Sc3Hf2ZrIr6 in C2/m
functional: PBEsol
formation energy per atom: -0.93 eV/atom

orthorhombic Hg2SeTe2Zn in #44, -3.6% [100] uniaxial strain, lateral dimensions fixed
functional: LDA
strain energy per atom: 10.26 meV per atom
uniaxial tensile stress (negative in compression): -3.097 GPa

orthorhombic ordered Si0.5Ge0.125Sn0.375 in #38
functional: PBEsol
volume per atom: 25.3 Å3/atom

tetragonal Ag2AuIn in #123, in the Pd2AuIn lattice
functional: LDA
N(E) within ~0.2 eV of EF: 0.263 states/eV per atom
Fermi velocity averaged over the Fermi surface: 12.15 10⁵ m/s

tetragonal AlNbNiRu in #119, 4 GPa
functional: HSE06
remark: without LO-TO splitting
top zone-centre optical mode: 352 cm⁻¹

YIrPO in P4/nmm
functional: SevenNet-l3i5 (machine-learned potential)
formation energy per atom: -1.73 eV/atom

PtAg in Pm-3m
functional: PBEsol
volume per atom: 15.8 Å3/atom

Zr2Si in I4/mcm
functional: PBEsol
volume per atom: 18.8 Å3/atom
experiment: volume 19.29 Å³/atom (diffraction)